With BLYP+U, we obtain for PrZnSbO (P4/nmm) a largest spin moment on one atom of 1.912 μB.
With r²SCAN+rVV10, we obtain for a (11-20)-oriented surface of PbMn2Cl6 (P-31m) (9.7 Å film) (remark: doubtful: the result may have an error that comes from the set-up or the analysis) a largest spin moment on one atom of 4.561 μB.
With BEEF-vdW, we obtain for the (100) surface of inverse trirutile Cr2WO6 (P42/mnm) (9.1 Å film) (remark: not the ground state) a largest spin moment on one atom of 2.782 μB.
Calculations on a (001)-oriented surface of FeNb2O6 (C2/m) (6.0 Å film) with PBEsol yield a largest spin moment on one atom of 3.291 μB.
Calculations on MnSb2O6 (P-31m) with PBEsol+SOC yield a largest spin moment on one atom of 4.507 μB and a largest orbital moment on one atom, in size of 0.001 μB. Experimentally, MnSb2O6 (trigonal chiral P321) has an ordered moment of 4.6 μB (for Mn, 2.6 K, neutron powder diffraction).
With r2SCAN, we obtain for BaVSnF6 (P1) a largest spin moment on one atom of 2.633 μB.
With r2SCAN, we obtain for Ni2Ge3O8 (C2/m) a largest spin moment on one atom of 1.676 μB.
Calculations on Cr2CoGaO6 (R3) with RS-DDH yield a largest spin moment on one atom of 2.852 μB.
With HSE06, we obtain for substitutional rhenium on the indium site in orthorhombic perovskite LaInO3 (1 in 8) (remark: doubtful: differences from other cells or methods may come from unequal k-meshes, smearings or other settings) a largest spin moment on one atom of 1.225 μB.
With PBEsol, we obtain for a neutral phosphorus monovacancy in Cs2NiP2S6 (P21/c) (44-atom cell) a largest spin moment on one atom of 1.156 μB.
Calculations on substitutional rhenium on the zinc site in ilmenite-type ZnSnO3 (R-3) (1 in 8) with r²SCAN+D3(BJ)-ATM (remark: doubtful: differences from other cells or methods may come from unequal k-meshes, smearings or other settings) yield a largest spin moment on one atom of 1.751 μB.
Calculations on a (11-20)-oriented surface of LiCrSe2 (R-3m) (3.7 Å film) with r2SCAN yield a largest spin moment on one atom of 3.086 μB.